DFT results

When CoPd₂(001) in I4/mmm, No. 139 (5.5 Å thick film) is calculated with hybrid DFT (HSE06), the work function is 4.66 eV.
We ran hybrid DFT (HSE06) on HfZr₂TiN₄(110) in P4mm, No. 99 (9.0 Å thick film) and found that its calculated band gap is 0.00 eV.
When a (110)-oriented film of Pd₈Cu (~12 Å slab cut parallel to the {100} planes of the cubic parent structure) is calculated with DFT (LDA), the work function is 5.52 eV.
We ran DFT-PBEsol on Cd₆Zn₆S₉Te₂Se in P31m, No. 157 and found that its mean electron effective mass is 0.12 m_e.
We ran DFT (LDA) on a neutral S-on-Se antisite (site 7 of 7) in Ti2Sn2SSe7 in P3m1 (36-atom cell) and found that its calculated gap between filled and empty levels is 0.000 eV.
We ran vdW-DF3-opt2 on an isolated sheet of AlPSe₃ in R3, No. 146 (N = 4 layers) (remark: doubtful) and found that its electron affinity is 4.19 eV.
We ran hybrid DFT (HSE06) on tin on the indium site (site 2 of 6) in In₆Al₂P₇Sb in R3m, No. 160 (1/18 substitution) and found that its calculated gap between filled and empty levels is 0.000 eV.
When WCo₂Ni(100) in I-4m2, No. 119 (5.3 Å thick film) is calculated with optPBE-vdW, the work function is 4.87 eV.
When SrAgTaS₄(001) in P2₁/m, No. 11 (7.7 Å thick film) is calculated with r²SCAN+D3(BJ)-ATM+SOC, the surface energy is 0.52 J/m2.
We ran DFT (r2SCAN) on TiCo₂Sn(110) in P4/mmm, No. 123 (8.7 Å thick film) and found that its density of states within about 0.2 eV of the Fermi level is 0.538 states/eV per atom and its spin polarisation near the Fermi level is -5.25 %.
When CdZn4SSe4 in I-4m2 is calculated with DFT-PBEsol, the hole mass (harmonic mean over directions) is 0.235 m_e, the shear modulus (Hill average) is 25.86 GPa, the Young's modulus (Hill average) is 68.43 GPa, the elastic constant C11 is 106.1 GPa and the elastic constant C12 is 32.65 GPa.
We ran DFT (r2SCAN) on a neutral germanium vacancy defect (site 4 of 11) in SnGe₁₅ in Amm2, No. 38 (cell size N_atoms = 32) and found that its mean outward shift of the defect site's first shell of neighbours is -0.236 Å and its largest shift of a host atom is 0.258 Å.
When the (001) facet of lead dioxide (PbO₂) in Pnma, No. 62 (11.3 Å thick film) is calculated with hybrid DFT (HSE06), the electron affinity is 7.53 eV.
We ran DFT-PBEsol on sulfur on the oxygen site in a sheet of Ge₂O₃ (1/18 substitution) (remark: doubtful) and found that its ionization energy is 5.85 eV.
We ran DFT (r2SCAN) on BiSb in R3m and found that its energy of mixing from Bi and Sb in the R-3m structure is -11.64 meV/atom.
We ran DFT-PBEsol on CoNiInSb(100) in P2₁, No. 4 (14.6 Å thick film) and found that its surface energy is 0.76 J/m2.
When CaMgO₄ in P2₁/c, No. 14 is calculated with hybrid DFT (HSE06), the energy of mixing from MgO2 and CaO2 in the Pa-3 structure is 28.22 meV/atom.
We ran hybrid DFT (HSE06) on neutral antisite gold on the copper sublattice (site 1 of 7) in RhAuCu₁₄ in Amm2, No. 38 (48-atom cell, chemical potentials of the pure elements) (remark: doubtful: it includes the strain energy of another functional's geometry) and found that its formation energy is 0.05 eV.
We ran DFT-PBEsol on a (100) film of ZrIn3 (about 11 Å thick) and found that its work function is 4.23 eV.
When skippenite (Bi₂Se₂Te) is calculated with DD-r²SCANH, the calculated widest gap near the Fermi level is 1.255 eV and the calculated gap between filled and empty levels is 1.255 eV. When Bi2Se2Te (alloy, R-3m) is measured, the band gap is 0.25 eV (ARPES at 10-80 K).
When silver on the zinc site in zinc metagermanate (ZnGeO₃) in Pnma, No. 62 (1/8 substitution) is calculated with TASK, the net spin moment of the cell is 1 μB and the largest spin moment on one atom is 0.464 μB.
We ran TM on a neutral palladium vacancy defect (next to 8 Pd and 4 Ti) in ScTiPd₆ in P4/mmm, No. 123 (32-atom cell, chemical potentials of the pure elements) (remark: doubtful: it includes the strain energy of another functional's geometry) and found that its formation energy is 2.39 eV.
When a (010) film of PbS2 (about 10 Å thick, with Mn for the outermost Pb) is calculated with DFT (LDA), the density of states within about 0.2 eV of the Fermi level is 0.301 states/eV per atom, the spin polarisation near the Fermi level is -21.49 % and the largest spin moment on one atom is 4.155 μB.
We ran DFT (r2SCAN) on Cs2RuF2IBr3 in Fmm2 (remark: doubtful) and found that its hole mass (harmonic mean over directions) is 2.396 m_e.
We ran DFT (r2SCAN) on SrZnOTe(100) in Cmc2₁, No. 36 (8.5 Å thick film) and found that its ionization energy is 5.04 eV.
We ran PET-MAD-S 1.6 (machine-learned potential) on InGaSb₂(010) in Pmn2₁, No. 31 (18.0 Å thick film) and found that its surface energy is 0.49 J/m2.
When a neutral aluminum vacancy defect in GaAlBN₃ in P2₁, No. 4 (cell size N_atoms = 36) is calculated with r²SCAN+D4 (remark: doubtful: the cell isn't fully relaxed), the calculated widest gap near the Fermi level is 2.987 eV and the calculated gap between filled and empty levels is 0.096 eV.
We ran DFT-PBEsol on Zr substituting for In in InTe in Fm-3m (1 in 16) and found that its density of states within about 0.4 eV of the Fermi level is 0.440 states/eV per atom.
When Ba₃SrCu₂Si₄O₁₄ in Cm, No. 8 is calculated with hybrid DFT (HSE06), the net magnetic moment is 0.08 μB/atom.
We ran DFT-PBEsol on VSiGe in P3₁12, No. 151 and found that its formation energy is -0.40 eV/atom.
We ran DFT-PBEsol on zirconium on the tin site in rutile tin dioxide in P4₂/mnm, No. 136 (1/16 substitution) and found that its substitution energy is -4.89 eV.
We ran SOGGA on Sc₄Co₆InGa in P-3m1, No. 164 and found that its energy of mixing from Sc2Co3Ga and Sc2Co3In in the P63/mmc structure is 7.550 meV/atom.